First-principles data

compound; space group; system; theory; remark; result; experimental value
K2WCl4I2; #139; -; PBEsol; -; volume 30.0 Å³/atom; -
BAl3P2As2; #35; -; rev-vdW-DF2; -; calculated smallest direct gap 0.900 eV; -
C6H16Cu2N2O12; #2; at 0.5 GPa; rVV10; without LO-TO splitting; highest zone-center phonon 3397 cm-1; -
Ta6Al7; #166; -; PBEsol; -; formation energy -0.24 eV/atom; -
Ni2CuSn; Pmmn; -; PET-OMat-S (machine-learned potential); -; volume 13.3 Å³/atom; Ni2CuSn (Fm-3m): volume = 13.05 Å³/atom (diffraction)
Sc3BiO; Pm-3m; on the lattice of Sc3InO; PBEsol; -; density of states within about 0.2 eV of the Fermi level 1.082 states/eV per atom; -
SeOH2; #29; at 1.5 GPa; HSE06+D3; -; "longest distance from Se to its first shell of neighbours 1.479 Å; change in volume -12.17 %"; -
CsCl-type IrAl; -; +0.75% biaxial strain in the (111) plane; optB88-vdW; -; calculated band gap 0.00 eV; -
Rb2CdSiTe4; #121; -; HSE06; -; "calculated smallest direct gap 2.161 eV; hole mass (harmonic mean over directions) 0.621 m_e"; -
RbKNaAs; #186; -; r2SCAN; -; electron effective mass 0.14 m_e; -
LuPb; #141; on the lattice of UPb; PBEsol; -; "density of states within about 0.2 eV of the Fermi level 0.391 states/eV per atom; mean Fermi velocity 4.893 10⁵ m/s"; -
Sr3Ca3Zn2; #51; -; PBEsol; -; formation energy -0.08 eV/atom; -
BaSrRu2O6; P63/mmc; at 4 GPa; r2SCAN; -; volume 12.7 Å³/atom; -
MgCoC4N4Se4; #82; -; PBEsol; doubtful; hole mass (harmonic mean over directions) 2.455 m_e; -
BaCo2Si2; #139; -; PBEsol; -; formation energy -0.53 eV/atom; -
Ca4Mg2As2BiSb; #8; +1% uniaxial strain along [001]; r2SCAN; -; volume 28.6 Å³/atom; -
Y4Sb3Te; #25; -; BEEF-vdW; -; formation energy -1.16 eV/atom; -
HfPo; #194; -; TM; -; volume 24.9 Å³/atom; volume = 23.95 Å³/atom (diffraction)
ZnNbVO6; Cm; +1% uniaxial strain along [100]; PBEsol; -; volume 11.6 Å³/atom; -
IrNi5; #189; at 16 GPa; PBEsol; -; change in volume -5.514 %; -
VAg8; #139; -; PET-OMat-S (machine-learned potential); -; volume 17.7 Å³/atom; -
TiMoTaC3; C2/m; -; TPSS; -; "reflectance at 589 nm 40.72 %; refractive index at 589 nm 2.772; extinction coefficient at 589 nm 2.116; refractive index at 193 nm 1.881; extinction coefficient at 193 nm 2.400"; -
Ti2S3Se; Pm; -; rev-vdW-DF2; -; volume 19.5 Å³/atom; -
CsPbBr3; #38; -; PET-OMat-S (machine-learned potential); doubtful; formation energy -1.45 eV/atom; -
orthorhombic Ni2Si; -; +2% uniaxial strain along [010]; HSE06; -; calculated band gap 0.00 eV; unstrained Ni2Si (Pnma): band gap = 0 eV (metallic, no gap)
In8N2AsP3Sb2; #5; -; LMBJ; -; electron effective mass 0.05 m_e; -
RuPtCuAl3; #65; -; PET-OMat-S (machine-learned potential); -; volume 13.9 Å³/atom; -
Ga3Se3S; #166; -; LDA; without LO-TO splitting; highest zone-center phonon 300 cm-1; -
CoAgAl6; #160; -; PBEsol; -; "density 4.471 g/cm³; mean distance to the nearest neighbour 2.690 Å; lattice constant a 2.819 Å; lattice constant c 53.22 Å; mean distance from the Ag site to its 12 nearest neighbours 2.774 Å"; -
MnI3; #193; spins parallel; BEEF-vdW; -; largest spin moment on one atom 3.887 μB; -
RbCdInCl6; P312; -; r2SCAN; doubtful; hole mass (harmonic mean over directions) 7.478 m_e; -
TaCo4Au; #216; -; EAM (force field); -; lowest optical phonon at the zone centre (negative if imaginary) 42.62 cm⁻¹; -